{"formula": "NiTaSi", "sg": "F-43m", "case": "15 GPa", "xc": "MACE-MPA-0 (machine-learned potential)", "cell volume per atom [Å3/atom]": 14.1}
{"formula": "Pt4Ru2Sc3Zr3", "sg": "I4/mmm", "xc": "HISS", "cell volume per atom [Å3/atom]": 17.7}
{"formula": "VAl3Fe6Si2", "sg": "Cmmm", "case": "[001] axis strained uniaxially by +1.6%", "xc": "r2SCAN", "cell volume per atom [Å3/atom]": 11.1}
{"formula": "Th2NPO", "sg": "P3m1", "xc": "LDA", "cell volume per atom [Å3/atom]": 18.6}
{"formula": "PtCaGe", "sg": "Imm2", "case": "3 GPa", "xc": "PBEsol", "cell volume per atom [Å3/atom]": 18.8, "expt.": "PtCaGe (Pnma) at ambient pressure: volume 19.59 Å³/atom (diffraction)"}
{"formula": "fergusonite NbLaO4", "case": "(010)-plane biaxial strain: -1%", "xc": "r2SCAN", "cell volume per atom [Å3/atom]": 13.8, "expt.": "unstrained NbLaO4 (C2/c): volume 13.85 Å³/atom (diffraction)"}
{"formula": "GaIn2As2Sb", "sg": "P3m1", "case": "[0001] axis strained uniaxially by +0.8%", "xc": "PBEsol", "cell volume per atom [Å3/atom]": 28.5}
{"formula": "InLiCs2Cl6", "sg": "P-3m1", "xc": "r2SCAN", "cell volume per atom [Å3/atom]": 29.1, "expt.": "InLiCs2Cl6 (R-3m): volume 28.02 Å³/atom (diffraction)"}
{"formula": "RhTi2N", "sg": "R-3m", "xc": "PBEsol", "cell volume per atom [Å3/atom]": 12.0}
{"formula": "NaIrS2", "sg": "P-3m1", "xc": "PET-OMat-S (machine-learned potential)", "cell volume per atom [Å3/atom]": 18.4}
{"formula": "SnInCuTe3Se", "sg": "P1", "xc": "PET-OMAD-S (machine-learned potential)", "cell volume per atom [Å3/atom]": 30.0}
{"formula": "GaCuI4", "sg": "I-4", "case": "2 GPa", "xc": "r2SCAN+SOC", "cell volume per atom [Å3/atom]": 33.2, "expt.": "GaCuI4 (I-4) at ambient pressure: volume 35.91 Å³/atom (diffraction)"}
{"formula": "Cu4AuZr", "sg": "F-43m", "case": "(111)-plane biaxial strain: -0.8%", "xc": "PBEsol", "cell volume per atom [Å3/atom]": 13.4}
{"formula": "BiZrLaO6", "sg": "P312", "xc": "r2SCAN", "cell volume per atom [Å3/atom]": 15.2}
{"formula": "Na2NiO2", "sg": "P-3m1", "xc": "r2SCAN", "cell volume per atom [Å3/atom]": 14.3, "expt.": "Na2NiO2 (Cmc21): volume 11.84 Å³/atom (diffraction)"}
{"formula": "TlRb2PO4", "sg": "Imm2", "xc": "mBEEF", "cell volume per atom [Å3/atom]": 19.7}